First-principles data

crystal; symmetry; case; functional; remark; magnetic moment [Bohr magnetons per atom]; measured
tetragonal UCoP2; P4/nmm; +1% [001] uniaxial strain; GGA-PBEsol; -; 0.43; -
cubic VCd12; Im-3; -; r²SCAN; -; 0.24; -
ScTi2Mn3; P4/mmm; -; GGA-PBEsol; -; 0.54; -
orthorhombic CsKMoOF5; Imm2; -; BEEF-vdW; -; 0.11; -
tetragonal TiZnCd2; P4/mmm; with the lattice vectors of TiZnIn2; r²SCAN; -; 0.35; -
orthorhombic IrCo3; Imm2; +1.6% isotropic strain within the (001) plane; GGA-PBEsol; -; 1.29; -
tetragonal Li2MnCl4; I-4; ↑↑↓ spin order; PBEsol+U; -; 0.24; -
K2MnS2; Ibam; -1.5% uniaxial strain along [100]; LAK; -; 1.00; -
triclinic CrNi2S4; P-1; with the lattice vectors of CrV2S4; GGA-PBEsol; -; 0.00; -
cubic InVF6; Fm-3m; -; AM05; -; 0.25; -
orthorhombic Fe3Ir2PdNi6; Pmm2; +2.4% isotropic strain within the (001) plane; GGA-PBEsol; -; 1.11; -
trigonal TiMoReS6; P3m1; with the lattice vectors of TiMoReSe6; HSE06; doubtful; 0.03; -
tetragonal TiVO4; I-4m2; -; GGA-PBEsol; -; 0.16; -
Co2B; I4/mcm; at 2.5 GPa; HSE06; -; 0.97; Co2B (I4/mcm) at ambient pressure: saturation moment per atom 0.5222 μB (single crystal, easy-axis spontaneous magnetization from Arrott-Belov plots)
tetragonal Mn2Cu3; I4/mmm; -; BEEF-vdW; not the ground state; 1.52; -
trigonal VPt3Se4Te4; P3m1; ferromagnetically ordered; r²SCAN; -; 0.13; -
tetragonal Ag2FeCuP2O8; P-4; -; HSE06; doubtful: it relaxed to a cell whose proportions differ from the given one's by over 8%; 0.36; -
Fe6Si; R-3m; spins ferromagnetic; rSCAN; -; 2.10; -
tetragonal IrMn; P4/mmm; -; rMS-RPBEl; -; 0.00; -
tetragonal SFMO (Sr2FeMoO6); P4/mmm; -; HSE06; doubtful; 0.40; Sr2FeMoO6 (B-site ordered tetragonal double perovskite, I4/m): saturation moment per atom 0.38 μB (ceramic, 5 K, SQUID magnetometry)
tetragonal Ba2CaRuSe6; I4/m; +2.4% (001) biaxial strain, out-of-plane dimension fixed; HSE06; -; 0.00; -
tetragonal plutonium oxyfluoride (PuOF); P4/nmm; -; GGA-PBEsol; -; 1.67; -
monoclinic Ca2Co2N3; C2/m; -; r²SCAN; -; 0.47; -
monoclinic Co3Pt2Cu; C2/m; -; vdW-DF-cx; -; 0.95; -
monoclinic Mn2Co2Al7; C2/m; -; BEEF-vdW; -; 0.36; -
tetragonal Fe2PtAlC; P4/mmm; -; HSE06; -; 1.03; -
orthorhombic FeCo2Ni2Pt; Amm2; Amm2-ordered, unlike-pair fraction 50%; OFR2; -; 1.33; -
cubic HfZr3Co4Ni4In4; P-43m; -; LAK; -; 0.50; -
orthorhombic V3Hf4Ga; Pmmm; -; GGA-PBEsol; -; 0.71; -
SrNiMnGe2; I-4m2; -0.5% biaxial strain in the (110) plane; GAM; -; 0.71; -
tetragonal Gd2Au2In; P4/mbm; -; HSE12s; -; 2.99; -
trigonal HfVSe2Te2; P3m1; -; r2SCAN+D3(BJ); -; 0.20; -